Compound	Symmetry	experiment	Functional	Result
In3AuAgPdY3	P-6	-	r²SCAN	average volume per atom 22.5 Å³ per atom
Ti6AlSb	Amm2	-	r²SCAN	N_3d(E_F) of Ti in states/(eV·Ti atom) 0.59; N_3p(E_F) of Al in states/(eV·Al atom) 0.13; N_5s(E_F) of Sb in states/(eV·Sb atom) 0.003; N_5p(E_F) of Sb in states/(eV·Sb atom) 0.053
Pt2SrGe	Pnma	-	r²SCAN	DOS at E_F 0.36 per eV per atom
Au3La3Sb4	I-43d	-	r2SCAN+rVV10	E above hull 0.0 meV/atom; E_coh per atom 4.62 eV per atom; mass per unit volume 9.47 g/cc; spin-orbit-corrected formation energy per atom -1.098 eV per atom
AuLaSi	P-6m2	-	r²SCAN	N_5d(E_F) of La in states/(eV·La atom) 1.14; N_4f(E_F) of La in states/(eV·La atom) 0.077; N_5d(E_F) of Au in states/(eV·Au atom) 0.077; N_3p(E_F) of Si in states/(eV·Si atom) 0.42
C7H2F5NO	P21/c	-	r2SCAN+rVV10	magnitude of e²qQ/h at the N site 2.76 MHz; highest N NQR frequency 2.38 MHz
TiSrN2	P4/nmm	band gap = 1.63 eV (polycrystal, optical absorption edge)	HSE	calculated minimum direct band gap 1.96 eV; calculated fundamental gap including spin–orbit effects 1.94 eV
CrLa2CaO6	P-1	-	HSE	calculated band gap 2.57 eV